According to r2SCAN+rVV10, LaLiNaScTe4 [P2/m] has a theoretical band gap of 1.25 eV.
According to MACE-MPA-0 (machine-learned potential), CrB-type tantalum monoboride (biaxially strained by +0.8% in the (001) plane) has a lowest optical phonon at the zone centre (negative if imaginary) of 157.7 cm⁻¹.
At the rVV10 level, AsGeTe2Zr2 [P-4m2] shows a lowest optical phonon at the zone centre (negative if imaginary) of 87.13 cm⁻¹.
According to r²SCAN, Sr2CdO3 [P-3m1] has a theoretical band gap of 2.74 eV.
Measurements on unstrained InSe (P-6m2) find a highest zone-centre phonon of 226 cm⁻¹ (Raman scattering). According to rev-vdW-DF2, epsilon-indium monoselenide (-1% axial strain in the [0001] direction) (remark: without LO-TO splitting) has a highest zone-center phonon frequency of 218 cm⁻¹.
According to LDA, ZrSn2S3Se3 [P3m1] (+1.5% uniaxial strain along [11-20]) has an energy relative to the unstrained cell of 1.700 meV/atom and a uniaxial stress, positive in tension of 1.599 GPa.
At the r2SCAN+rVV10 level, Al2PdPt [P4/mmm] shows a density of states within about 0.2 eV of the Fermi level of 0.314 states/eV per atom and a mean Fermi velocity of 9.787 10⁵ m/s.
According to BEEF-vdW, Cu3W [Pmm2] has a formation energy of 0.36 eV per atom.
At the SevenNet-0+D3(BJ) (machine-learned potential) level, BaBeO4Sn [Cm] shows a lowest optical phonon at the zone centre (negative if imaginary) of -44.13 cm⁻¹.
At the HSE06 level, LuO2ScY6 [Fm-3m] (remark: without LO-TO splitting) shows a highest zone-center phonon frequency of 275 cm⁻¹.
According to HSE06, LaPdSi [I41md] (+2.25% uniaxial strain along [110]) has a density of states within about 0.2 eV of the Fermi level of 0.466 states/eV per atom, an energy relative to the unstrained cell of 3.217 meV/atom and a uniaxial stress, positive in tension of 2.009 GPa.
At the HSE06 level, Cu2HgSe2SiTe2 [Fmm2] shows a theoretical smallest direct gap of 0.840 eV.
At the PBEsol level, ordered CdS0.2Te0.8 [I-4m2] shows a bulk modulus of 45 GPa.
At the RPA@r2SCAN level, NbPd2 [Immm] shows a formation energy of -0.47 eV per atom.
At the HSE06 level, LaSn3P4 [Pm-3m] shows a theoretical band gap of 0.00 eV.
As measured, unstrained AgIn2 (I4/mcm) has a volume of 22.17 Å³/atom (diffraction). At the HSE06 level, φ-AgIn2 (biaxially strained by -2% in the (001) plane) shows a volume of 22.4 Å³ per atom.
According to HSE06, CdMg2S6Zn3 [P3m1] has a theoretical smallest direct gap of 1.944 eV.
At the r²SCAN level, BiIn2LaS2Te2 [P2/m] shows a formation energy of -0.86 eV per atom.
At the PET-OMat-S (machine-learned potential) level, Ag2BaMg [R-3m] shows a formation energy of -0.27 eV per atom.
According to r²SCAN, calcite-type magnesium carbonate (-4.5% axial strain in the [1-100] direction) has a mean transverse strain of 1.339 %.
In experiments on unstrained Si (BC8, Ia-3), the band gap is 0.03 eV (direct). According to PBEsol, silicon (Si) [Ia-3] (+3% axial strain in the [001] direction) has a theoretical band gap of 0.00 eV.
According to HSE06, Mg2Sn2Se3Te [Cm] has a theoretical smallest direct gap of 1.111 eV.
At the PET-OMAD-S (machine-learned potential) level, MgO3Zn2 [P31m] shows a mean lattice thermal conductivity at 300 K of 23.96 W/(m K), a lattice thermal conductivity across the c axis at 300 K of 23.22 W/(m K), a lattice thermal conductivity along the c axis at 300 K of 25.43 W/(m K) and a mean lattice thermal conductivity at 300 K with a single isotope of each element of 25.61 W/(m K).
At the PET-OMat-S (machine-learned potential) level, CaNiRh [Imma] shows a volume of 16.6 Å³ per atom.